First-principles data

Formula & Space group & Case & Method & Remark & Theoretical E_g [eV] & lab value \\
\hline
MgGeN2 & R3m, no. 160 & -0.75% (0001) biaxial strain & PBEsol & - & 0.3 & MgGeN2 (Pna21): band gap 4.28 eV (film, optical transmittance) \\
ordered Ge0.125Si0.875 & R3, no. 146 & -1% (0001) biaxial strain & PBEsol & - & 0.0 & - \\
NiCrO4 & Cmcm, no. 63 & - & PBE0 & doubtful: the step to a band edge, which was taken from another method's bands, may not hold here & 2.5 & - \\
Mn2Ni4InGa & R-3m, no. 166 & - & r²SCAN & - & 0.0 & - \\
BaSr2Ru3O9 & P4/mmm, no. 123 & under uniaxial strain of -3% in the [100] direction, other dimensions fixed & PBE & - & 0.0 & - \\
InB6Sb7 & R3m & - & SCAN & - & 0.0 & - \\
Nb2O5 & Pmm2, no. 25 & - & PBE & - & 1.4 & Nb2O5 (U3O8 type): band gap 3.3 eV \\
WVS2Te2 & P-6m2, no. 187 & using the WMoS2Te2 cell parameters & PBEsol & - & 0.0 & - \\
MgCdZn2O4 & P3m1, no. 156 & +1.5% (0001) biaxial strain & PBE+D4 & - & 0.2 & - \\
SrHfMn2Ga10 & Pmmm, no. 47 & +1.2% (001) biaxial strain & PBEsol & - & 0.0 & - \\
AuCu3-type ScIn3 & - & - & WC & - & 0.0 & - \\
LiCa2LaTi4O12 & I4/mmm & at 8 GPa & LDA & - & 1.9 & - \\
MgZnW2O8 & P2, no. 3 & +3% (001) biaxial strain, out-of-plane dimension fixed & r²SCAN & - & 3.4 & - \\
BaAg2Se2 & I4/mmm, no. 139 & +2% (001) biaxial strain, out-of-plane dimension fixed & WC & - & 0.3 & - \\
ZrS2 & P42/nmc, no. 137 & - & HSEsol & - & 1.5 & ZrS2 (1T, P-3m1): band gap 1.68 eV \\
HfO2 & P42/nmc, no. 137 & +2.25% (001) biaxial strain & LDA & - & 4.1 & HfO2 (phase not stated): band gap 5.6 eV (approximate, gate dielectric) \\